Computed values

Crystal, Space group, Case, Method, Remark, Result, lab value
beta-GaS, P63/mmc, -, PBE+D3(BJ), -, calculated bandgap energy 1.56 eV, band gap = 2.5 eV
intermetallic Pt3Ni4, C2/m, -, DFT (PBE), -, density of states N(E) averaged over approximately EF ± 0.2 eV 1.571 states/eV per atom; spin polarisation near the Fermi level -64.11 %; largest single-site spin moment (m_max) 0.761 Bohr magnetons, -
GeSi9, Cm, "neutral Ge interstitial, 30-atom cell, Ge-rich", DFT (PBEsol), -, energy of formation 3.39 eV, -
Ga2CS, R3m, "(11-20) surface, 5.3 Å film", DFT (PBEsol), -, ionization potential 4.93 eV, -
Ga3As2N, I-4m2, -, DFT (PBEsol), -, enthalpy of formation -0.16 eV/atom, -
zinc oxide ZnO, F-43m, "(110) face, film thickness 9.8 Å", DFT (PBE), -, mean nearest-neighbor separation 1.949 Å; film thickness (nucleus to nucleus) 8.203 Å; shortest interatomic distance d_min 1.876 Å, -
TaW3Si8, P4/mmm, -, LAK, -, density of states N(E) averaged over approximately EF ± 0.4 eV 0.203 states/eV per atom, -
Mg3CdN2I2, Cmm2, -, DFT (PBEsol), -, lattice parameter a 7.445 Å; b-axis lattice constant 7.616 Å; lattice parameter c 6.216 Å; ρ 4.402 g/cm^3; mean nearest-neighbor separation 2.266 Å; average bond length from Mg to its 2 closest atoms 2.048 Å, -
TiSiO4, I-4, -, rigid-ion Morse (force field), -, V/N 20.0 A^3/atom, -
zinc-blende SnC, -, "bismuth substitutional on tin, 1/16 substitution", DFT (r2SCAN), -, lattice parameter a 5.082 Å; mean dopant–neighbour distance over the 4 closest atoms 2.352 Å; relative variation of the volume per atom 1.842 %, -
gallium arsenide GaAs, -, "(110) face, film thickness 10.2 Å", DFT (PBE), -, ionization potential 4.94 eV, ionisation energy = 5.56 eV ((110) face)
ordered AlP0.5Sb0.5, R3m, "tin substitutional on antimony, 1/7 substitution", MACE-MPA-0 (machine-learned potential), -, energy of substitution 0.73 eV, -
Sc2InN3, C2/m, "neutral N vacancy (next to 2 In and 4 Sc), 36-atom cell, from the pure elements", DFT (PBEsol), -, energy of formation 2.58 eV, -
scandium cobalt carbide Sc3CoC4, Immm, "(100) face, film thickness 5.1 Å", DFT (r2SCAN), -, mean nearest-neighbor separation 1.823 Å; film thickness (nucleus to nucleus) 3.349 Å; shortest interatomic distance d_min 1.342 Å, -
SiSn, Cm, "(010) surface, 4.2 Å film, hydrogen-capped", AM05, -, calculated bandgap energy 1.89 eV, -
L11 PtCu, R-3m, -, DFT (PBEsol), -, density of states N(E) averaged over approximately EF ± 0.4 eV 0.535 states/eV per atom, -
cadmium tin oxide CdSn5O6, Pmm2, -, PBE+D3(BJ), -, density of states N(E) averaged over approximately EF ± 0.4 eV 0.128 states/eV per atom, -
ordered W0.25Mo0.75Se1.5Te0.5, P3m1, "neutral tungsten antisite on the selenium site (site 2 of 6), 36 atoms per supercell, pure elements as reference", PET-OMat-S (machine-learned potential), doubtful: it includes the strain energy of another functional's geometry, energy of formation 5.14 eV, -
intermetallic LaGa2, P6/mmm, -, DFT (PBE), -, density of states N(E) averaged over approximately EF ± 0.2 eV 0.546 states/eV per atom; ⟨vF⟩ 4.561 10⁵ m/s, -
ordered Zr0.5Ti0.5SnS4, P3m1, "gallium substitutional on tin (site 2 of 2), 1/6 substitution", PBE+D3(BJ), -, lattice parameter a 3.573 Å; lattice parameter c 22.57 Å; mean dopant–neighbour distance over the 6 closest atoms 2.473 Å; relative variation of the volume per atom -2.322 %, -
SnGe3, P3m1, "(11-20) surface, 6.2 Å film, hydrogen-capped", DFT (LDA), -, ionization potential 4.96 eV, -
InAlSeTe, P3m1, "sheet, 2 layers", rev-vdW-DF2, -, calculated Eg^dir 0.466 eV, -
B2PN, Cm, -, DFT (LDA), doubtful: it includes the strain energy of another functional's geometry, enthalpy of formation -0.65 eV/atom, -
yttrium titanium silicide YTiSi, P4/nmm, "(100) face, film thickness 6.1 Å", DFT (PBE), -, calculated bandgap energy 0.00 eV, -
sinoite (Si2N2O), -, "(010) face, film thickness 5.5 Å", MACE-MPA-0 (machine-learned potential), -, surface energy per unit area 1.93 J m-2, -
intermetallic VNi2, -, "thin (010)-oriented layer, thickness ~7 Å, Mo replacing the outermost V atoms", AM05, -, electron work function 4.16 eV, -
In2Ga3As5, C2, "(100) surface, 18.5 Å film", DFT (PBEsol), -, surface energy per unit area 0.83 J m-2, -
omeiite (OsAs2), Pnnm, "cobalt substitutional on osmium, +0.5% biaxial strain in the (010) plane, 1/8 doping", DFT (PBEsol), -, lattice parameter a 5.455 Å; b-axis lattice constant 6.143 Å; lattice parameter c 3.025 Å; mean dopant–neighbour distance over the 6 closest atoms 2.412 Å; relative variation of the volume per atom -0.621 %, -
Ag, R-3m, "(11-20) face, film thickness 5.7 Å", DFT (LDA), doubtful: it includes the strain energy of another functional's geometry, surface energy per unit area 1.50 J m-2, Ag (Fm-3m): mean surface energy = 1.14 J/m² (crystal-vapour)
cesium thallium lead bromide Cs3TlPb4Br12, Pm, -, revPBE, -, hole effective mass (harmonic mean over directions) 3.132 mₑ, -
lithium gallium selenide LiGaSe2, P-4m2, -, DFT (PBEsol), -, lattice parameter a 3.905 Å; lattice parameter c 6.046 Å, -
NbW4, R-3m, -, DFT (PBE), -, V/N 16.5 A^3/atom, -